First-principles data

- tetragonal CrLi2O4 (I-42d): hybrid DFT (HSE06) computed least direct gap 4.09 eV
- monoclinic PdIF (Pc): hybrid DFT (HSE06) computed least direct gap 1.54 eV
- rhombohedral MoCsCl6 (R-3m): DFT (r2SCAN) computed least direct gap 0.29 eV
- Ba2MgF6 (P-3m1): hybrid DFT (HSE06) computed least direct gap 9.84 eV
- rhombohedral HfY2CaO6 (R3): hybrid DFT (HSE06) computed least direct gap 6.41 eV, density 5.86 g/cm³
- triclinic TaI3Br2 (P-1): hybrid DFT (HSE06) computed least direct gap 2.24 eV
- Pd2TeS6 (P-1): HSE06+D3 computed least direct gap 1.38 eV, density 5.04 g/cm³, energy above competing phases 105 meV/atom
- cubic GaCoTaLi (F-43m): DFT (PBE) computed least direct gap 1.40 eV
- Ba2LuNbO6 (C2/m): hybrid DFT (HSE06) computed least direct gap 4.54 eV
- chalcopyrite BeCN2 (I-42d): DFT (r2SCAN) computed least direct gap 4.36 eV
- monoclinic LiAsSe2 (P21/c): r2SCAN+rVV10 computed least direct gap 0.93 eV; vs experiment: LiAsSe2 (Cc): band gap 1.11 eV (powder)
- Cs2PbCuF6 (I4/mmm): DFT (r2SCAN) computed least direct gap 1.18 eV
- tetragonal CsSbClF3 (I-42m): r2SCAN+rVV10 computed least direct gap 4.06 eV
- α-AlLiO2: hybrid DFT (HSE06) computed least direct gap 8.57 eV, density 3.43 g/cm³, energy above competing phases -82 meV/atom; vs experiment: density 3.41 g/cm³ (α)
- Fe2InCrSe6 (C2/m): DFT (r2SCAN) computed least direct gap 0.58 eV
- monoclinic CuCs2Sb (C2/m): hybrid DFT (HSE06) computed least direct gap 1.57 eV
- Sr2CuFeN2 (P42/mnm): DFT (r2SCAN) computed least direct gap 0.15 eV
- orthorhombic Na3ZnO5P (Pna21): hybrid DFT (HSE06) computed least direct gap 4.57 eV, density 3.09 g/cm³
- 1:2 ordered perovskite Nb2MgBa3O9: hybrid DFT (HSE06) computed least direct gap 4.48 eV
- tetragonal Fr2GeRnF6 (I4/mmm): hybrid DFT (HSE06) computed least direct gap 6.75 eV
- KB2O3F (P63): DFT (PBE) computed least direct gap 5.61 eV
- tetragonal SrCu2B2O6 (I-42m): hybrid DFT (HSE06) computed least direct gap 3.97 eV
- hexagonal PtLiK (P63/mmc): hybrid DFT (HSE06) computed least direct gap 1.09 eV
- tetragonal BiAgOI2 (P4/nmm): hybrid DFT (HSE06) computed least direct gap 1.86 eV